DFT results

At the the RPA on the volume (on r²SCAN's orbitals) level, Sc4P3Te in P63/mmc shows an equilibrium volume V_0 within the random phase approximation (RPA) of 20.05 Å³/atom.
At the r²SCAN level, EuCoGe3 in I4mm shows a formation energy from the elements of -0.45 eV per atom.
At the r²SCAN level, CaLaNi2 in Amm2 shows a shear elastic modulus of 19 GPa and a modulus of elasticity of 51 GPa.
At the OFR2 level, Ti3Pt in Pm-3n shows a formation energy from the elements of -0.67 eV per atom.
At the a photovoltaic cell's simulation (drift-diffusion, with HSE06's gap and AMSET on r²SCAN's bands) level, Tl4SiS4 in Cc shows an open-circuit photovoltage under laser excitation at 405 nm of 1.86 V.
According to r²SCAN, TmNiO3 in Pnma has an atomic volume of 10.2 Å³/atom. In experiments on TmNiO3 (P21/c), the volume is 10.44 Å³/atom (diffraction).
At the r²SCAN+U level, TlBa2Cr2F11 in I4/mmm shows a shear elastic modulus of 13 GPa and a modulus of elasticity of 35 GPa.
At the DD-r²SCANH with spin-orbit coupling level, Ba2AgScO4 in P4/mmm shows a DD-r²SCANH E_g(min. direct) − E_g(fundamental) of 0.19 eV.
According to r²SCAN, KBaBiO4 in I4mm has a formation energy from the elements of -1.84 eV per atom.
At the r²SCAN level, 211 MAX phase chromium aluminum carbide shows a density ρ of 5.27 g/cm³, an energy above the convex hull of competing phases of -7 meV per atom, a cohesive energy of 4.68 eV per atom and a DOS at the Fermi level of 0.43 per eV per atom. In the lab, it shows a density of 5.23 g/cm³ (theoretical (full) density).
According to PBEsol+DMFT at 600 K with a fixed double counting, paramagnetic, Ti4Ir3 in I4/mmm (double counting: fixed, bands: pbesol, kelvin: 600) has a paramagnetic DMFT band gap of 0.0 eV, a DMFT mass renormalization of 1.12, a linear specific-heat coefficient γ (DMFT, per f.u.) of 24.8 mJ/(mol K²), a largest screened local moment along one axis from paramagnetic DMFT of 0.15 μ_B and a largest instantaneous local magnetic moment along one axis from DMFT of 1.61 μ_B.
At the r²SCAN+rVV10 level, NaYCl4 in P-1 shows a formation energy from the elements of -2.52 eV per atom.